First-principles data

- rock-salt chromium nitride (space group Fm-3m), (001) surface, 6.1 Å film: r²SCAN+rVV10 (remark: not the ground state) electron work function 4.0 eV
- AsGa2In2N3 (space group P3m1): r2SCAN DOS near EF (about ±0.2 eV) 0.064 states/eV per atom
- FeLiNbSn (space group F-43m): r2SCAN directional harmonic mean hole mass ⟨1/mh*⟩⁻¹ 0.854 m₀
- As2Na5Rb (space group Immm), (010) surface, 13.4 Å film: HSE06 theoretical band gap 0.6 eV
- Cd5S3Se3Zn (space group R3), neutral vacancy on the selenium sublattice (site 1 of 3), 24-atom cell: vdW-DF-cx theoretical largest energy gap near the Fermi level 1.041 eV, theoretical energy separation between the highest filled and lowest empty states 1.041 eV
- Nb3S6Sn (space group P6322): r2SCAN unit cell dimension a 5.830 angstrom, unit cell dimension c 14.47 angstrom; vs expt.: a = 5.778, c = 14.394 Å (single crystal, single-crystal X-ray diffraction)
- AlCoCu2 (space group C2/m), (010) surface, 4.0 Å film: PBEsol (remark: doubtful) electron work function 4.1 eV
- ferroelectric LiTaO3 (space group R3c), Cd substituting for Ta, 1 in 8: r2SCAN unit cell dimension a 5.149 angstrom, unit cell dimension c 13.93 angstrom, ⟨dNN⟩ (dopant site, 6-fold coordination) 2.134 angstrom, change in average atomic volume 1.394 %
- Ga2VZn (space group I-4m2), (100) surface, 5.4 Å film: HSE06 net magnetization 0.7 Bohr magnetons per atom
- CrFeGeRu (space group R3m), neutral vacancy on the chromium sublattice, 32-atom cell: PBEsol (remark: doubtful) net magnetic moment of the simulation cell (spin only) 1.913 Bohr magnetons
- CaLa2Zn (space group P4/mmm): rev-vdW-DF2 DOS near EF (about ±0.4 eV) 1.203 states/eV per atom
- Rb2CaZn2S4 (space group C2/m): SevenNet-0 (machine-learned potential) bulk elastic modulus 27 GPa
- CoPPd (space group P4/nmm): optB88-vdW (remark: doubtful: it includes the strain energy of another functional's geometry) ΔEf -0.5 eV/atom
- CoRh (space group P4/mmm), (101) surface, 10.5 Å film: HISS theoretical band gap 0.0 eV
- dimagnesium carbide (space group Fm-3m), (111) surface, 15.7 Å film: LDA (VWN) theoretical band gap 0.9 eV
- CuMoZr2 (space group Fm-3m), neutral interstitial hydrogen atom, 32-atom cell, from the pure elements: WC (remark: doubtful: it includes the strain energy of another functional's geometry) defect formation energy -0.5 eV
- NbO5V (space group P-1): LDA+U (remark: doubtful: it includes the strain energy of another functional's geometry) formation energy referenced to the C2/m phases of Nb2O5 and V2O5 15.86 meV per atom
- HfSe6Sn2 (space group P-31m), nanosheet, 3 layers: SevenNet-l3i5+D3(BJ) (machine-learned potential) cleavage energy Ecl 0.4 J/m²
- NaPSe3 (space group P-1): PBEsol (remark: without LO-TO splitting) ω_max(Γ) 475 cm-1
- Al5In (space group P4/mmm), (110) surface, 4.2 Å film: HSE03 (remark: doubtful: it includes the strain energy of another functional's geometry) E_surf 0.8 J/m²
- Cr8W (space group I4/mmm): PET-OMat-S (machine-learned potential) Hill shear modulus 117.8 GPa, E_Hill 299.2 GPa, C11 418.0 GPa, C12 114.1 GPa, C13 116.2 GPa, C33 420.7 GPa
- Ag3Au3Mg2 (space group Immm): r2SCAN theoretical band gap 0.0 eV
- cesium strontium fluoride (space group Pm-3m), substitutional potassium impurity at the strontium site, 1 in 8: LDA net magnetic moment of the simulation cell (spin only) 0.952 Bohr magnetons, largest on-site spin moment 0.139 Bohr magnetons
- Co2Ge2Ni (space group P-6m2): MACE-MPA-0 (machine-learned potential) (remark: not the ground state) ΔEf -0.1 eV/atom